DFT results

## Ca2Ir3As4 (space group P4mm)
HSE06 hybrid DFT results
density of states within about 0.2 eV of the Fermi level: 0.264 states/eV per atom

## Ca2OsBiO6 (space group R-3)
HSE06 hybrid DFT results
calculated band gap: 1.60 eV

## Al3SbAs2 (space group No. 164)
HSEsol results
density of states within about 0.2 eV of the Fermi level: 0.249 states/eV per atom

## WAl2 (space group P6422), at 6 GPa
WC results
volume: 14.7 Å³ per atom

## B5N2PAs2 (space group No. 160)
HSE06 hybrid DFT results
calculated smallest direct gap: 1.099 eV

## FePdP (space group No. 129)
r2SCAN+SOC results
net moment: 0.31 μB per atom

## UMn2Ge2 (space group No. 139), (001) biaxial strain, ε = +3.6%
r2SCAN meta-GGA results
density of states within about 0.2 eV of the Fermi level: 0.695 states/eV per atom
spin polarisation near the Fermi level: -14.11 %
largest spin moment on one atom: 3.815 μB

## Gd2MoO6 (space group No. 121), under an applied pressure of 16 GPa
M06-SX results
calculated band gap: 5.08 eV
expt.: Gd2MoO6 (C2/c) at ambient pressure: band gap 3.28 eV (powder, absorption edge from reflection spectrum)

## SrBrCl (space group No. 65)
r2SCAN meta-GGA results
remark: without LO-TO splitting
top optical phonon: 221 cm⁻¹

## Ti6Fe7 (space group No. 166)
r2SCAN-L results
remark: doubtful: it includes the strain energy of another functional's geometry
energy of formation: -0.21 eV per atom

## tetragonal BaYFe4O7
DFT (PBEsol) results
density: 5.371 g/cm³
mean distance to the nearest neighbour: 2.014 Å
lattice constant a: 6.192 Å
lattice constant c: 9.058 Å
mean distance from the Y site to its 6 nearest neighbours: 2.227 Å

## IrRuRh4Ni2Al8 (space group Imm2)
vdW-DF-cx results
remark: doubtful: it includes the strain energy of another functional's geometry
energy of formation: -0.88 eV per atom

## NbRuCu (space group No. 107)
HSE06 hybrid DFT results
calculated band gap: 0.00 eV

## C5H10N2Te2 (space group No. 15), under an applied pressure of 6 GPa
rVV10 results
volume: 8.7 Å³ per atom

## Y4AsSb2Se (space group No. 74), Imma ordered phase, 46% dissimilar pairs
r2SCAN meta-GGA results
volume: 27.0 Å³ per atom

## InGaSSe, 2D sheet, biaxial strain ε∥ = +0.75%
HSE06@PBE results
ionization potential: 5.87 eV

## Ca2MgSi2Se7 (space group P-421m)
SevenNet-l3i5 (machine-learned potential) results
energy of formation: -1.06 eV per atom

## NiPd2Fe (space group No. 123), biaxially strained by +2% in the (001) plane, cell otherwise fixed
MVS results
density of states within about 0.2 eV of the Fermi level: 0.615 states/eV per atom
mean Fermi velocity: 3.468 10⁵ m/s
spin polarisation near the Fermi level: -61.40 %
largest spin moment on one atom: 3.452 μB

## KBaAs (space group P-62m)
DFT (PBEsol) results
elastic constant C13: 15.45 GPa
elastic constant C33: 53.13 GPa
elastic constant C44: 15.25 GPa
Poisson's ratio (Hill average): 0.277
longitudinal speed of sound in a polycrystal: 3.361 km/s
transverse speed of sound in a polycrystal: 1.866 km/s

## Mn2CoIn (space group F-43m)
GAM results
remark: doubtful
magnetocrystalline anisotropy (positive for an easy axis): 0.000 meV/atom
magnetocrystalline anisotropy per volume (positive for an easy axis): 0.000 MJ/m³
orbital moment of the most magnetic element: 0.011 μB

## Sc5In2N7 (space group No. 12), C2/m ordered phase, 38% dissimilar pairs
r2SCAN meta-GGA results
mean electron mass: 0.48 electron masses

## TiPdPb (space group No. 216)
DFT (PBEsol) results
energy of formation: -0.33 eV per atom

## Al2Ti2O7 (space group Fd-3m)
HSE06 hybrid DFT results
energy of formation: -2.68 eV per atom

## GaAsO4 (space group No. 14)
DFT (PBEsol) results
remark: doubtful
static permittivity: 15.9

## EuTaS4 (space group No. 15)
DFT (PBEsol) results
energy of formation: -1.25 eV per atom

## EuCuAs (space group No. 109)
PET-OMat-S (machine-learned potential) results
energy of formation: -0.83 eV per atom

## Ni8PdAu3 (space group P-6m2)
PET-OMat-S (machine-learned potential) results
volume: 13.3 Å³ per atom

## Ta4N5 (space group I4/m), -3% biaxial strain in the (100) plane
DFT (PBEsol) results
density of states within about 0.2 eV of the Fermi level: 0.174 states/eV per atom
energy relative to the unstrained cell: 51.32 meV/atom
mean in-plane stress, positive in tension: -25.73 GPa

## Ga2Al4AsP5 (space group P3m1)
DFT (PBEsol) results
transverse speed of sound in a polycrystal: 3.831 km/s
elastic Debye temperature: 461.7 K

## FeCo5Al4 (space group P4/mmm), at 20 GPa
DFT (PBEsol) results
change in volume: -8.174 %

## Al4CN2Se (space group No. 121)
HSE06 hybrid DFT results
density: 3.600 g/cm³
mean distance to the nearest neighbour: 1.994 Å
lattice constant a: 4.772 Å
lattice constant c: 9.191 Å
mean distance from the Se site to its 4 nearest neighbours: 2.347 Å

## Ni3AlZn2Ga (space group No. 12), (010) biaxial strain, ε = -1.6%
DFT (PBEsol) results
calculated band gap: 0.00 eV